Simulation summary

- WAs (Pnma): PET-OMat-S (machine-learned potential) E<sub>form</sub> 0.1 eV per atom
- Al<sub>2</sub>SeSBrCl (Pm), 2/2 superlattice: HSE06+D3 optical absorption threshold at 10 per micron 5.419 eV, power reflection coefficient at 589 nm 11.22 %, 589 nm refractive index 2.007, imaginary refractive index (589 nm) 0.000, 193 nm refractive index 2.952, imaginary refractive index (193 nm) 0.792
- HfZrGe<sub>4</sub> (Amm2), 1/1 superlattice: GGA-PBEsol volume per atom 18 Å³ per atom
- MnP-type IrSi (Pnma): r²SCAN density 12.94 g/cm3, mean nearest-neighbor separation 2.403 Å, unit-cell edge length a 5.536 Å, b lattice parameter 3.268 Å, cell parameter along the c axis 6.252 Å, mean Ir–neighbor distance (10 nearest neighbors) 2.655 Å [measured: density = 13.1 g/cm³, a = 5.546 Å (powder, on the paper's own axes)]